DFT results

We ran DFT-PBEsol on Ir₄Sb₄TeSe₃ (R3) and found that its cell volume per atom is 20.3 Å³/atom.
We ran r2SCAN+SOC on TiSi5C6 (P3m1) and found that its electron effective mass m* is 1.05 m_e.
We ran DFT-PBEsol on V₂Fe (P3̄m1) (P = 2.5 GPa) and found that its density of states N(E) averaged over approximately EF ± 0.2 eV is 0.584 states/eV per atom.
When CoNi (R3̄m) is calculated with DFT-HSE06, the density of states N(E) averaged over approximately EF ± 0.2 eV is 0.111 states/eV per atom, the spin polarization ratio near the Fermi energy is 98.99 % and the largest single-site spin moment (m_max) is 1.879 μ_B. In experiments on CoNi (alloy, Fm-3m), the ordered moment is 1.8 μB (for Co, neutron diffuse scattering).
We ran DFT-r2SCAN on Ba₃Sc₄O₉ (R3) (fixed Ba₃Lu₄O₉ cell) and found that its mean nearest-neighbor separation is 2.265 Å and its mean distance d_avg of the 6 nearest atoms from the Sc site is 2.212 Å.
When Na₂AuBr (Fm3̄m) is calculated with DFT-PBEsol, the cell volume per atom is 23.7 Å³/atom.
When Na3Sr3P2Sb (P-62m) is calculated with PET-OMAD-S (machine-learned potential), the ΔEf is -0.81 eV atom⁻¹.
We ran optPBE-vdW on SeOF₂ (Pca2₁) (P = 4 GPa) and found that its calculated bandgap is 3.78 eV.
When Zr₃TiZn₂N₂ (Pm) is calculated with AM05 (remark: doubtful: it includes the strain energy of another functional's geometry), the ΔEf is -1.13 eV atom⁻¹.
When Na₂Ba₂BiSb (P4̄m2) is calculated with r2SCAN+D3(BJ)-ATM (remark: doubtful), the harmonic average of the effective mass of holes over crystal directions is 1.080 m_e.
We ran HISS on Ti₂SiN (P6₃/mmc) and found that its calculated bandgap is 0.00 eV.
When Rb₂CaMgSb₂ (P4̄m2) is calculated with SOGGA, the cell volume per atom is 36.0 Å³/atom.
When Na2CdSTe (P3m1) is calculated with rVV10, the C13 is 16.65 GPa, the C33 is 36.61 GPa, the C44 is 13.87 GPa, the VRH Poisson's ratio is 0.293, the polycrystalline longitudinal elastic wave velocity vl is 3.433 km s⁻¹ and the polycrystalline shear wave velocity is 1.859 km s⁻¹.
When Hg₄ZnS₅ (I4̄m2) (+1% [100] uniaxial strain) is calculated with optB88-vdW, the cell volume per atom is 25.4 Å³/atom.
We ran DFT-r2SCAN on La₂SeSCl₂ (Pmn2₁) and found that its S–neighbour distance averaged over the 5 closest atoms is 3.129 Å.
When GeClI (Pnma) is calculated with PBE0-1/3, the calculated min. direct gap is 4.422 eV.